First-principles data

rock-salt nickel monoxide by r2SCAN+U => cell volume per atom 9.2 Å^3/atom [measured: volume = 9.08 Å³/atom (diffraction)]
BeFeF4 (space group Cmcm) by r2SCAN+rVV10 (remark: without LO-TO splitting) => highest Γ-point phonon frequency 886 cm-1
LuAlO3 (space group P63cm), temperature: 300 by Boltzmann equation in PET-MAD, on a structure that the potential relaxed and DFT didn't => isotropic average of the lattice thermal conductivity κ_l at 300 K from MLP-based BTE calculations 13.27 W/mK, highest principal lattice thermal conductivity at 300 K from the Peierls–Boltzmann equation with a machine-learned force field 15.56 W/mK, lattice thermal conductivity along the least conductive direction at 300 K (BTE, machine-learned potential) 12.13 W/mK, anisotropy factor κ_lat(max)/κ_lat(min) at T = 300 K from the BTE with MLIP force constants 1.28, κ_L,avg (300 K, isotopically pure, BTE, MLIP) 13.40 W/mK, phonon ⟨Γ/ω⟩ at 300 K (MLIP, BTE) 1.43 % [measured: LuAlO3 (perovskite, Pnma): thermal conductivity = 11 W/(m K) (single crystal, undoped, approximate literature average)]
Cu11Zn3GeS15 (space group Cm) by r2SCAN, from the optical spectrum => conduction-electron plasma energy 2.72 eV
K2ZnTe2 (space group Ibam) by DFT (r2SCAN) => cell volume per atom 35.7 Å^3/atom
TaNbC2 (space group P4/mmm) by r2SCAN, from the Fermi surface => average plasma frequency ω_p 7.89 eV
HgBe4I10 (space group P1) by DFT (r2SCAN) => net spin moment 0.00 μB per atom
CaRe2N4 (space group Pnnm) by hybrid DFT (HSE06) => calculated minimum direct band gap 2.55 eV
BaTeF6 (space group P212121) by DFT (r2SCAN) => net spin moment 0.00 μB per atom
coesite (silicon dioxide) by DFT (PBEsol) => shear modulus 56 GPa, elastic modulus 140 GPa [measured: shear modulus = 61.6 GPa (coesite, 298 K, isotropic aggregate), Young's modulus = 157.06 GPa (coesite, 298 K, isotropic aggregate average from single-crystal elastic constants)]
Ti2AlC MAX phase by DFT (PBEsol) => ρ_ph(300 K) along the most conductive axis 8.47 μΩ cm, ρ_max/ρ_min over crystal directions 4.04, electron-phonon resistivity at 77 K in the Ziman approximation 0.68 μΩ cm, phonon-limited TCR at 300 K 0.448 % per K, Drude relaxation time at 300 K 29.8 fs, unscreened plasma energy ħω_p calculated with the PBEsol functional 3.81 eV
TiNb2C3 (space group I41/amd) by DFT (r2SCAN) => bulk modulus 298 GPa
K4Te3S3 (space group P1), (011) surface by r2SCAN+rVV10 => E_surf 0.32 J/m²
cinnabar-type HgSe (space group P3221) by PBEsol, with HSE06's band energies => in-plane hole mobility (ab plane of a tetragonal, trigonal or hexagonal crystal) 10 cm²/(V s)
Sc3Se4 (space group C2/m) by r2SCAN+rVV10 => spin polarization of the current (negative for minority spin) 0.00 %, rms Fermi velocity 5.01 10⁵ m/s, minimum plasma energy ħω_p over all directions 2.75 eV, resistivity scaling figure of merit ρ_0 × λ 26.5 10⁻¹⁶ Ω m², best-axis ρλ product 20.9 10⁻¹⁶ Ω m², ρλ along the worst axis 32.6 10⁻¹⁶ Ω m²
TiTaRu4AlSi (space group R3m) by hybrid DFT (HSE06) => cell volume per atom 13.8 Å^3/atom